The (211) surface of AuCu3-type YIn3 (Pm-3m, No. 221) was studied in DFT (LDA), where its workfunction equals 3.98 eV.
Within r2SCAN+rVV10, the (2-1-11) surface of trigonal Ti6ON2 (P-31m, No. 162) is found to have a workfunction of 4.08 eV.
Within hybrid DFT (HSE06), LiTaTeO6 (R3) (element: Na) is found to have an average binding energy Eb of Na inserted into the lattice voids of 1.41 eV, a mean sodium intercalation potential of 1.41 V, a volumetric swelling on sodium uptake of 13.3 % and a calculated bandgap of the Na-filled structure of 0.00 eV.
Within DFT (LDA), NaLaPb2 (P4/mmm) is found to have a modulus of rigidity of 29 GPa and a Young's modulus of 72 GPa.
Within DFT (r2SCAN), cubic CaSn3 (Pm-3m, No. 221) is found to have a volume of 26.6 Å^3/atom. Measurements on it find a volume of 26.49 Å³/atom (diffraction).
The (100) surface of orthorhombic ZnZrN2 (Pna21, No. 33) was studied in DFT (r2SCAN), where its surface energy per unit area equals 1.60 J/m2.
rhombohedral Zr8C4O3 (R-3m, No. 166) was studied in DFT (r2SCAN), where its net spin moment equals 0.00 μB per atom.
Within r2SCAN+rVV10, CeScSi (I4/mmm) is found to have an E_f of -0.64 eV atom⁻¹.
rhombohedral La7Ta3W4O30 (R3, No. 146) was studied in hybrid DFT (HSE06), where its calculated direct gap Eg^dir equals 5.01 eV, its calculated E_gap with SO coupling equals 4.91 eV, its D_calc equals 7.77 g/cm³ and its energy relative to the most stable decomposition products equals 11 meV atom⁻¹.
CdZn2S3 (Cc) was studied in DFT (r2SCAN), where its net spin moment equals 0.00 μB per atom.
triclinic Sr7MgRu8F48 (P1, No. 1) was studied in r2SCAN, from the elastic constants, where its longitudinal elastic wave velocity of the polycrystalline aggregate equals 3.54 km/s, its shear-wave speed in the polycrystal equals 2.01 km/s and its elastic Debye temperature equals 276 K.
Within DFT (r2SCAN), palladseite (Pd17Se15) is found to have an E_f of -0.38 eV atom⁻¹.
Within DFT (r2SCAN), orthorhombic Y2MgCo2 (Immm, No. 71) is found to have a modulus of rigidity of 29 GPa and a Young's modulus of 77 GPa.
A dilute solid solution of strontium in tetragonal Ta4NbC4 (I4/m, No. 87) was studied in DFT (r2SCAN), where its dilute heat of solution of Sr equals 3.47 eV, its E_sol(Sr) at the solubility limit equals 3.47 eV and its misfit volume of Sr equals 12.0 Å^3.
The (310) surface of monoclinic Hf8C2N3 (C2/m, No. 12) was studied in DFT (r2SCAN), where its workfunction equals 3.50 eV.
Within DFT (r2SCAN), the (100) surface of Ba3Er2O5I2 (I4/mmm) (atoms: as cut) (remark: 4f levels left out) is found to have an ionisation potential from a semi-local functional of 4.81 eV and an E_vac − E_CBM (semilocal DFT) of 0.52 eV.
The (010) surface of orthorhombic MgCoSi2 (Cmcm, No. 63) was studied in RPBE, where its DFT-RPBE adsorption energy Ead of molecularly adsorbed NH3 equals -0.88 eV.
Sm2Pd2Cd (P4/mbm) was studied in r2SCAN+rVV10, where its particle elongation (Gibbs–Wulff construction) equals 1, its ECS flatness equals 1.02, its dominant facet family's share of the equilibrium crystal shape (ECS) area equals 37 %, its average surface energy γ_avg of the Wulff particle equals 1.30 J/m2, its ΔEf (5 nm particle) equals -0.575 eV atom⁻¹ and its sphericity (Wulff construction) equals 0.96.
The point defect As_i in monoclinic ZrSi2O6 (C2/c, No. 15) was studied in r2SCAN, against HSE06's band edges, where its depth of the donor charge transition level from the CBM equals 2.73 eV, its energy of the defect's acceptor level (E_VBM = 0) equals 4.66 eV and its ionisation energy of the defect's deepest level with respect to the closer band edge equals 3.33 eV.
tetragonal Ti2VO6 (P42/mnm, No. 136) was studied in hybrid DFT (HSE06), where its calculated direct gap Eg^dir equals 2.80 eV, its D_calc equals 4.44 g/cm³ and its energy relative to the most stable decomposition products equals 46 meV atom⁻¹.
Within DFT (r2SCAN), orthorhombic Sr2Ni9Ge (Cmmm, No. 65) is found to have a volume of 14.3 Å^3/atom.
The (102) surface of tetragonal Y2PdAl (P4/mmm, No. 123) was studied in DFT (r2SCAN), where its surface energy per unit area equals 1.10 J/m2.
The (11-21) surface of NiCuSb2 (P-3m1) (no spin) was studied in DFT (r2SCAN), where its surface energy per unit area equals 0.86 J/m2.
Within DFT (r2SCAN), rhombohedral MgAl10O16 (R3m, No. 160) is found to have a modulus of rigidity of 113 GPa and a Young's modulus of 287 GPa.